compound	symmetry	theory	bulk modulus [GPa]	measured
rhombohedral TaY6O12	#148	MACE-MPA-0 (machine-learned potential)	143	-
CuAu-ordered CuInS2	P-4m2	GGA-PBEsol	77	CuInS2 (I-42d): bulk modulus = 75 GPa
monoclinic Ga2AgSc2	#12	MACE-MPA-0 (machine-learned potential)	75	-
Li2TlAsSe4	I-42m	DFT-LDA	33	-
MgCd3Te2Se2	Cmm2	r²SCAN	45	-
cubic SnTiBa2O6	#225	PET-OMat-S (machine-learned potential)	145	-
monoclinic Sn6Mg5Ca	#12	GGA-PBEsol	48	-
monoclinic FeSc2SiGe	#12	SevenNet-0 (machine-learned potential)	105	-
tetragonal AlPt2Mg	#123	GGA-PBEsol	158	-
rhombohedral CoMgLiNaF6	#146	MACE-MPA-0 (machine-learned potential)	66	-
HfV4W4	Imm2	PET-MAD-S 1.6 (machine-learned potential)	186	-
tetragonal NiTaHf2	#123	GGA-PBEsol	159	-
orthorhombic In8Ir2CaSr	#25	PET-MAD-S 1.6 (machine-learned potential)	67	-
monoclinic Ag6YMg5	#10	GGA-PBEsol	72	-
triclinic Hg5CdS2Se4	#1	Stillinger-Weber (force field)	56	-
monoclinic InLa8Mg2	#12	GGA-PBEsol	34	-